DFT results

Calculations on In₃Al₃P₃Sb₂As(10-10) surface [P31m] (12.6 Å film) with DFT-PBE yield an ionization energy of 4.65 eV.
Calculations on hexagonal lanthana(11-20) surface (7.8 Å film) with DFT (r2SCAN) yield an ionization energy of 4.10 eV.
Calculations on the (11-20) surface of gold chromium oxide (AuCrO₂) [R-3m] (9.1 Å film) with DFT-PBE yield an ionization energy of 4.37 eV.
With HSEsol, we obtain for ilmenite-type magnesium metagermanate(0001) surface (13.8 Å film) an ionization energy of 7.14 eV.
With DFT-PBE, we obtain for the (11-20) surface of gallium aluminum nitride (Ga₂AlN₃) [P3m1] (9.5 Å film) an ionization energy of 5.69 eV.
Calculations on the (11-20) surface of SiC [P-6m2] (10.8 Å film) with DFT-PBEsol yield an ionization energy of 5.08 eV. In experiments on SiC (cubic, F-43m), the ionisation energy is 7 eV (photoemission threshold).
With DFT (r2SCAN), we obtain for the (11-20) surface of Ga2AlAs3 [P3m1] (4.0 Å film) an ionization energy of 5.62 eV.
With HSE06@PBE, we obtain for a sheet of SrBiS2F [P4/nmm] (2 layers) an ionization energy of 5.42 eV.
With r²SCAN+rVV10, we obtain for an isolated sheet of 2H-tungsten disulphide [P6₃/mmc] (2 layers) an ionization energy of 5.55 eV. Experiment gives WS2 (R3m) an ionisation energy of 5.74 eV (film, 1 layer).
With DFT (LDA), we obtain for the (010) surface of Mg2CdHg2S2Te3 [Cm] (6.5 Å film) an ionization energy of 5.70 eV.
With DFT (r2SCAN), we obtain for diamond-cubic germanium(111) surface (13.3 Å film, hydrogen-capped) an ionization energy of 4.61 eV.
Calculations on the (100) surface of cassiterite (stannic oxide) (11.9 Å film) with DFT-PBEsol yield an ionization energy of 8.07 eV. Experimentally, SnO2 (P42/mnm) has an ionisation energy of 7.9 eV (valence band maximum relative to vacuum).
With DFT-PBEsol, we obtain for the (110) surface of lithium antimonide (Li₃Sb) [Fm-3m] (4.6 Å film) an ionization energy of 3.47 eV. Experiment gives Li3Sb (α, Na3As type, P63/mmc) an ionisation energy of 3.9 eV (photoemissive threshold).
Calculations on a thin (11-20)-oriented layer of calcium aluminum silicide (CaAl₂Si₂) (about 8 Å thick) with DFT-PBE yield an ionization energy of 3.88 eV.
Calculations on the (100) surface of MgZnO2 [Pmn21] (6.5 Å film) with HSE06@PBE yield an ionization energy of 7.25 eV.
With HSE06@PBE, we obtain for an isolated sheet of Sn₂S₃Se [Cm] (1 layer) (remark: doubtful) an ionization energy of 6.72 eV.
Calculations on a sheet of 1T-PtSe2 [P-3m1] (2 layers) with DFT-PBE yield an ionization energy of 4.80 eV.
Calculations on the (001) surface of scandium niobate (ScNbO₄) [I4₁/a] (5.3 Å film) with DFT-PBE yield an ionization energy of 7.11 eV.
Calculations on the (0001) surface of potassium phosphide (K₃P) [P6₃/mmc] (5.1 Å film) with DFT-PBEsol yield an ionization energy of 2.10 eV.
Calculations on Al₂PAs(11-20) surface [P3m1] (7.9 Å film) with DFT-PBE yield an ionization energy of 5.66 eV.
With DFT-PBEsol, we obtain for beta-tin(IV) nitride(0001) surface [P6₃/m] (6.9 Å film) (remark: doubtful: the cells may differ in a second way, such as a distortion that only some of them made, so their differences needn't come from the stated change) an ionization energy of 5.28 eV. When Sn3N4 (Fd-3m) is measured, the ionisation energy is 5.9 eV (film).
Calculations on the (010) surface of hafnium titanate (HfTiO₄) [P2₁/m] (5.5 Å film) with DFT-PBE yield an ionization energy of 7.29 eV.
With DFT-PBE, we obtain for tetragonal indium monotelluride(100) surface (8.6 Å film) an ionization energy of 5.10 eV.
With DFT (LDA), we obtain for an isolated sheet of tungsten molybdenum selenide (WMoSe₄) [Pmmn] (1 layer) an ionization energy of 5.47 eV.